| crystal | symmetry | system | method | result | measured |
|---|---|---|---|---|---|
| In2GaF5 | P4/mmm, No. 123 | - | DD-r²SCANH with spin-orbit coupling | calculated VBM–CBM gap 5.0 eV | - |
| Co3BO6 | P21 | no spin | r²SCAN+U | modulus of rigidity 150 GPa; modulus of elasticity in tension 375 GPa | - |
| NiVCl6 | P-31m, No. 162 | - | r²SCAN+U | volume per atom 25 A^3/atom | - |
| HfCo2PH | Cmcm, No. 63 | - | DFT-r2SCAN | formation energy -0.6 eV atom⁻¹ | - |
| BaSrRh4As4 | P4/mmm | - | DFT-r2SCAN | density ρ 7.54 g/cm³; energy above the convex hull of competing phases -1 meV per atom; cohesive energy 4.62 eV atom⁻¹; DOS at the Fermi level 0.61 per eV per atom | - |
| V2OsSi | Ama2, No. 40 | - | DFT-r2SCAN | density ρ 10.33 g/cm³; cohesive energy 6.09 eV atom⁻¹; DOS at the Fermi level 0.51 per eV per atom | - |
| KNi2P | Pmmn, No. 59 | - | DFT-PBE | volume per atom 20 A^3/atom | - |
| Sr2P2S6 | P2_1/c, No. 14 | - | DFT-r2SCAN | bulk elastic modulus 32 GPa | - |
| CuGa2I7 | P1, No. 1 | - | r²SCAN+rVV10 | volume per atom 37 A^3/atom | - |
| Sr2AsF | Cmcm, No. 63 | - | DFT-r2SCAN | volume per atom 29 A^3/atom | - |
| LiNiPO4·3H2O | P3, No. 143 | compare: mixture | RPBE against the same mixture | RPBE energy relative to the mixture of competing phases 40 meV per atom | - |
| UHfTa2C4 | P6_3/mmc, No. 194 | - | DFT-r2SCAN | volume per atom 13 A^3/atom | - |
| WOsB6 | Imm2, No. 44 | - | DFT-PBE | density ρ 10.63 g/cm³; energy above the convex hull of competing phases 25 meV per atom; cohesive energy 7.02 eV atom⁻¹; DOS at the Fermi level 0.19 per eV per atom | - |
| Tl2O3 | Pmma, No. 51 | - | DFT-r2SCAN | volume per atom 15 A^3/atom | Tl2O3 (Ia-3): volume 14.61 Å³/atom (diffraction) |
| CsBiP2S6 | P-1, No. 2 | - | r²SCAN+rVV10 | density ρ 3.68 g/cm³; energy above the convex hull of competing phases 13 meV per atom; cohesive energy 3.53 eV atom⁻¹ | - |
| TlBaO2Br | C2/m, No. 12 | - | DFT-r2SCAN | magnetization M 0.0 μB/atom | - |
| Na2TcI6 | P-31m | - | r²SCAN+rVV10 | volume per atom 37 A^3/atom | - |
| RbK3S2 | R3m, No. 160 | - | DFT-r2SCAN | formation energy -1.2 eV atom⁻¹ | - |
| half-Heusler TiPdSn | - | - | HSE06 under pressure (with r²SCAN's cells and pressures) | HSE06 hydrostatic gap deformation potential ∂Eg/∂ln V -0.90 eV; change in the lowest direct HSE06 energy gap per unit volumetric strain -2.47 eV | - |
| KNaCrCl4 | P21 | - | r²SCAN+rVV10 | magnetization M 0.0 μB/atom | - |
| Cu3Ru4O12 | Cmmm, No. 65 | - | DFT-r2SCAN | magnetization M 0.0 μB/atom | - |
| Tl4InBr5 | R-3m, No. 166 | - | DFT-HSE06 | calculated smallest direct band-gap energy Eg,dir 2.13 eV | - |
| Fe2NiRh4Sn | I4/mmm, No. 139 | - | DFT-r2SCAN | formation energy -0.2 eV atom⁻¹ | - |
| CsCrAs | P4/nmm, No. 129 | - | r²SCAN+rVV10 | maximum local magnetic moment 3.36 μ_B; μ0M 0.00 T; magnitude of the spin polarization at the Fermi level 0.0 %; energetic preference for ferromagnetism over the lowest-lying alternative ordering -17 meV per magnetic atom | - |
| MnSeO3 | Pnma | - | DFT-HSE06 | calculated smallest direct band-gap energy Eg,dir 4.61 eV | - |
| CsNaSnTe2 | I-4m2, No. 119 | - | DFT-r2SCAN | calculated VBM–CBM gap 0.1 eV | - |
| (NH4)2B4O7 | Fdd2 | - | r²SCAN+rVV10 | density ρ 1.81 g/cm³; energy above the convex hull of competing phases 26 meV per atom; cohesive energy 5.05 eV atom⁻¹ | - |
| LaRh2Ga2 | P4/nmm, No. 129 | - | DFT-r2SCAN | formation energy -0.9 eV atom⁻¹ | - |
| KNiF4 | Cmcm, No. 63 | - | r²SCAN+U | density ρ 3.42 g/cm³ | - |
| SrLaZnTaO6 | F-43m | - | DFT-r2SCAN | density ρ 7.40 g/cm³; energy above the convex hull of competing phases 76 meV per atom; cohesive energy 6.25 eV atom⁻¹ | - |
| LiCuS | P6_3/mmc, No. 194 | - | r²SCAN+rVV10 | density ρ 3.92 g/cm³; cohesive energy 3.73 eV atom⁻¹ | - |
| Ni3VS4 | C2/m, No. 12 | - | DFT-r2SCAN | current spin polarization P (majority minus minority) 72 % | - |